Calculated properties

At the PBEsol level, La2Ru3Fe3Si4 (space group P2/m) shows a bulk elastic modulus of 168 GPa.
At the Stillinger-Weber (force field) level, Hg3Zn3SeTe5 (space group P3m1) shows a bulk elastic modulus of 49 GPa.
At the SevenNet-l3i5 (machine-learned potential) level, Mg4Ga2O7 (space group P6_3/mmc) shows a bulk elastic modulus of 136 GPa.
According to MACE-MPA-0 (machine-learned potential), SnSi11 (space group Cm) has a bulk elastic modulus of 85 GPa.
At the PET-OMAD-S (machine-learned potential) level, NbTa5C6 (space group P-3m1) shows a bulk elastic modulus of 301 GPa.
According to PBEsol, KLaTi2O6 (space group P4/mmm) has a bulk elastic modulus of 190 GPa.
At the GFN1-xTB (tight binding) level, zinc-blende GaP (space group F-43m) (at 4 GPa) shows a bulk elastic modulus of 88 GPa. Experimentally, GaP (zinc blende, F-43m) at ambient pressure has a bulk modulus of 87.5 GPa (single crystal, single-crystal XRD in diamond anvil cell).
According to MEAM (force field), Fe9Co5Ni2 (space group P4/mmm) has a bulk elastic modulus of 203 GPa.
According to PET-OMat-S (machine-learned potential), Co3PdNi3 (space group R3) has a bulk elastic modulus of 173 GPa.
At the PBE level, Li2In (space group Cmcm) shows a bulk elastic modulus of 29 GPa.
At the MACE-MPA-0 (machine-learned potential) level, VNiSi (space group F-43m) shows a bulk elastic modulus of 168 GPa.
At the rVV10 level, scacchite (manganese(II) chloride) (space group R-3m) (remark: not the ground state) shows a bulk elastic modulus of 26 GPa. In experiments on it, the bulk modulus is 17.8 GPa.
At the optB86b-vdW level, Al4PN3 (space group P-43m) shows a bulk elastic modulus of 153 GPa.
At the PET-OMAD-S (machine-learned potential) level, gallium nitride (space group Fm-3m) (keeping the AlN lattice) shows a bulk elastic modulus of 377 GPa. In the lab, GaN (NaCl type, Fm-3m) shows a bulk modulus of 208 GPa (bulk material, high-pressure phase, high-pressure X-ray diffraction).
At the PET-MAD-S 1.6+D3(BJ) (machine-learned potential) level, Ga4Al3As7 (space group R3m) (R3m chemical order, 14% hetero-pairs) shows a bulk elastic modulus of 68 GPa.
According to PET-OMat-S (machine-learned potential), Ti2Zr3Al (space group R32) has a bulk elastic modulus of 91 GPa.